Calculated properties

Formula	Symmetry	System	Theory	Atomic volume [Å³/atom]	experiment
trigonal InAlN₂	P3m1	at 6 GPa	OFR2	12.5	-
trigonal Hf₂PtS₆	P-3m1	-2% uniaxial strain along [11-20]	rVV10	21.4	-
ZrPdIn	Cmcm	-	r2SCAN+D3(BJ)-ATM	19.2	-
B2 RuAl	Pm-3m	-1.5% uniaxial strain along [111]	r2SCAN meta-GGA	13.2	unstrained RuAl (Pm-3m): volume 13.39 Å³/atom (diffraction)
cubic Ca₆InGaO₂	Fm-3m	-	r2SCAN meta-GGA	22.3	-
ScIn2AlN4	Cmmm	-3% uniaxial strain along [001]	DFT (PBEsol)	11.1	-
rhombohedral CdHg₂Zn₂Se₅	R3m	+1.2% biaxial strain in the (0001) plane	DFT (PBEsol)	26.4	-
hexagonal MgZnAl	P-62m	-	HSE06 hybrid DFT	18.1	-
δ-AuSn	P6₃/mmc	-	HSE12s	23.0	volume 22.35 Å³/atom (diffraction)
zincblende GaSb	-	+1% biaxial strain in the (001) plane	M06-SX	28.9	-
rhombohedral CsAcSeTe	R3m	-2.4% uniaxial strain along [0001]	PET-OMat-S (machine-learned potential)	42.5	-
Ga2Al2PSb3	Cm	-	DFT (PBEsol)	26.5	-